formula & space group & system & experiment & theory & remark & result \\
\hline
Ru7CoAl8 & Cmmm & Fe_Ru (site 1 of 4), on 1 of 14 sublattice sites & - & BEEF-vdW & doubtful & total spin magnetic moment of the cell 2.286 μB \\
Ga3AlP3Sb & P3m1 & Ni_Ga (site 2 of 6), on 1 of 18 sublattice sites & - & DFT-LDA & doubtful & total spin magnetic moment of the cell 0.992 μB \\
Ti4Rh3 & R-3 & V_Rh^0, 28-site supercell & - & HSE12s & - & electronic density of states near the Fermi level (within about 0.4 eV) 0.690 states/eV per atom \\
MnSnSe4 & C2/m & free-standing 2D crystal, number of layers: 1 & - & PBEsol+SOC & - & WF 5.63 eV \\
copper aluminum telluride & I-42d & Ni_Cu, on 1 of 8 sublattice sites & undoped CuAlTe2 (I-42d): band gap = 2.06 eV & WC & doubtful & computed largest gap near E_F 0.928 eV; computed electronic gap between occupied and empty levels 0.000 eV \\
Y2Cu4SnGe3 & C222 & Pt_Cu (site 3 of 3), on 1 of 12 sublattice sites & - & r²SCAN & - & substitution energy -1.18 eV \\
Zn2In3 & - & (100) film, about 11 Å thick & - & DFT-LDA & - & electronic density of states near the Fermi level (within about 0.2 eV) 0.449 states/eV per atom \\
Cu4BiP10 & R3m & Sn_Bi, on 1 of 4 sublattice sites & - & SOGGA & doubtful: it includes the strain energy of another functional's geometry & substitution energy -0.68 eV \\